Computed values

crystal  space group  system  theory  remark  result  observed
PbSrSO6  P312, #149  -  r²SCAN+rVV10  -  V/N 13 Å^3/atom  -
ordered Cd0.5Zn0.5SnAs2  I-4, #82  at a pressure of 3 GPa  r²SCAN  -  unit cell dimension a 5.901 Å; c-axis lattice parameter 11.76 Å; D_calc 5.800 g cm⁻³; ⟨dNN⟩ 2.495 Å; shortest Sn–neighbor distance in the first coordination shell 2.584 Å; first-shell Sn bond distance (max.) 2.598 Å  -
GaNi2La  R-3m, #166  -  r²SCAN  -  V/N 18 Å^3/atom  -
BaSb2Al2O7  R32, #155  uniaxially strained by -1.2% along [11-20]  PBEsol  -  static dielectric constant κ 9  -
ZrZnF6  R-3, #148  uniaxially strained by -0.8% along [0001]  r²SCAN  -  V/N 16 Å^3/atom  -
Li2Au2YCa  Cm, #8  -  r²SCAN+SOC  -  V/N 21 Å^3/atom  -
Au3Li  P4/mmm  -  HSE06  -  V/N 16 Å^3/atom  Au3Li (Pm-3m): volume 15.68 Å³/atom (diffraction)
CuHf4GeN2  P-6m2, #187  -  PBEsol  -  V/N 15 Å^3/atom  -
V3HfS3Se5  P3m1, #156  -  LDA  doubtful: it includes the strain energy of another functional's geometry  enthalpy of formation -1.0 eV/atom  -
Zn2Cu  P4/nmm  -1.2% biaxial strain in the (001) plane  PBEsol  without LO-TO splitting  maximum zone-center phonon frequency (no LO-TO splitting) 224 cm-1  -
PbMn10Si  C2/m, #12  -  PBEsol  doubtful; without LO-TO splitting  maximum zone-center phonon frequency (no LO-TO splitting) 333 cm-1  -
NbHf2C3  P-3m1, #164  -  HSE06  -  density of states within about 0.2 eV of the Fermi energy 0.202 states/eV per atom; shear modulus (VRH average) 219.0 GPa; Hill Young's modulus EH 519.4 GPa; elastic tensor component C11 562.8 GPa; elastic tensor component C12 126.9 GPa; elastic tensor component C13 137.7 GPa  -
In2CuCa  Cmcm, #63  -  PET-OMat-S (machine-learned potential)  -  V/N 23 Å^3/atom  volume 22.09 Å³/atom (diffraction)
Al2Ag2S3O  Pc, #7  -  HSE06  -  computed band-gap energy 2.6 eV  -
Cu3N  P6322, #182  at the lattice parameters of Ni3N  HSE06  -  computed band-gap energy 0.0 eV  unstrained Cu3N (anti-ReO3, Pm-3m): optical gap 1.92 eV (UV-vis absorption)
Pd2CuV  I-4m2, #119  -  AM05  -  density of states within about 0.2 eV of the Fermi energy 0.827 states/eV per atom; average vF 2.677 10⁵ m/s; spin polarization near the Fermi level 48.21 %; largest local spin magnetic moment μ_spin 0.924 μB  -